Calculated properties

sodium silver chromium oxide (Na2AgCr2O8) in C2/m, monoclinic was studied in r2SCAN+U, where its net magnetic moment equals 0.00 μB per atom.
Within HSE, bixbyite Ti2O3 in Ia-3, cubic is found to have a volume of 10.9 Å³ per atom. When Ti2O3 (R-3c) is measured, the volume is 10.44 Å³/atom (diffraction).
Within r²SCAN, Sr3Y2Si3 in R-3m is found to have a computed band gap of 0.00 eV.
Within r²SCAN, Co3Ge in P4/mmm is found to have a shear modulus of 86 GPa and a Young's modulus of 224 GPa.
Ca2TaTe4 in Cm was studied in r²SCAN, where its formation energy equals -1.22 eV per atom.
SnAt2 in P-3m1, trigonal was studied in r²SCAN, where its computed band gap equals 1.49 eV.
Within r2SCAN+rVV10, Cu2AgP2 in P-1 is found to have a formation energy of -0.04 eV per atom.
Sc2O2Se in P-3m1, trigonal was studied in HSE, where its computed least direct gap equals 2.93 eV.
the Sr-Sn compound SrSn2 in P-3m1, trigonal was studied in r²SCAN, where its shear modulus equals 21 GPa and its Young's modulus equals 54 GPa.
titanium manganese hydride (TiMnH) in P4/nmm, tetragonal was studied in r²SCAN, where its shear modulus equals 68 GPa and its Young's modulus equals 166 GPa.
Within GGA-PBEsol, YCr2Si2C in P4/mmm is found to have a formation energy of -0.54 eV per atom.
sodium cadmium oxide (Na4CdO3) in Cc, monoclinic was studied in r2SCAN+rVV10, where its bulk modulus equals 51 GPa.
Within diffusion Monte Carlo on cohesion (with LDA's fixed nodes), Zr2P4O11F6 in P21/m is found to have a cohesive energy by diffusion Monte Carlo of 5.72 eV per atom.
Zr2FeN in P63/mmc was studied in GGA-PBEsol, where its formation energy equals -0.82 eV per atom.
Within r²SCAN, copper zinc gallium sulfide (CuZnGaS3) in C222_1, orthorhombic (temperature: 300, carriers: electrons, doping: 19) is found to have a longitudinal modulus, as AMSET was given it of 134 GPa.
Ti4Si in R-3m was studied in r²SCAN, where its largest atomic moment equals 0.93 μB, its magnetisation equals 0.00 T, its size of the spin polarisation at Fermi level equals 0.00 % and its lead of parallel spins over the best other order equals -17 meV per magnetic atom.
Within HSE, strontium ruthenium oxide (SrRu2O6) in P-31m, trigonal is found to have a net magnetic moment of 0.00 μB per atom.
Within r2SCAN+rVV10, NiNb8Si2Te8 in I222, orthorhombic is found to have a bulk modulus of 40 GPa.
Within r²SCAN, vanadium iron ruthenium silicide (VFeRuSi) in F-43m, cubic is found to have a bulk modulus of 226 GPa.
Within r2SCAN+U+rVV10, chromium niobium oxide (CrNbO5) in Pbcm, orthorhombic (remark: the magnetic order is undecided) is found to have a net magnetic moment of 0.14 μB per atom.
SrF2 in P63mc was studied in r²SCAN, where its formation energy equals -4.13 eV per atom. Experimentally, SrF2 (Fm-3m) has a formation enthalpy of -1216.3 kJ/mol, or -4.202 eV/atom (298 K).
Within r²SCAN, osmium hafnium germanide (Os2HfGe) in Fm-3m, cubic is found to have a bulk modulus of 254 GPa.
Within r²SCAN, BeCN2 in Cmc2_1, orthorhombic is found to have a formation energy of -0.60 eV per atom.
ordered KSrZr0.375Ti0.625RuO6 in R3m, rhombohedral was studied in r²SCAN, where its net magnetic moment equals 0.00 μB per atom.
Within HSE, BaCa2MnPHF4 in R3m, rhombohedral is found to have a net magnetic moment of 0.00 μB per atom.
Ba2Sr4V3W3O18 in R-3, rhombohedral was studied in r2SCANh, where its volume equals 12.9 Å³ per atom.
zinc-blende GaP was studied in HSE, where its computed least direct gap equals 2.79 eV. As measured, it has a smallest direct gap of 2.78 eV (E0 end point of the alloy series).
Within r2SCAN+rVV10, copper zinc aluminum telluride (CuZn2AlTe4) in I-42m, tetragonal is found to have a shear modulus of 26 GPa and a Young's modulus of 68 GPa.
Ag2ScSbO5 in P3 was studied in r2SCAN+rVV10, where its formation energy equals -1.76 eV per atom.
ScSi2O6 in I4/mcm, tetragonal was studied in r²SCAN (remark: the magnetic order is undecided), where its net magnetic moment equals 0.11 μB per atom.
niobium nickel silicide (Nb3NiSi2) in I4/mmm, tetragonal was studied in r²SCAN (remark: the magnetic order is undecided), where its net magnetic moment equals 0.09 μB per atom.
Within r²SCAN, iron gallium carbide (Fe3GaC) in R-3m, rhombohedral is found to have a volume of 11.3 Å³ per atom.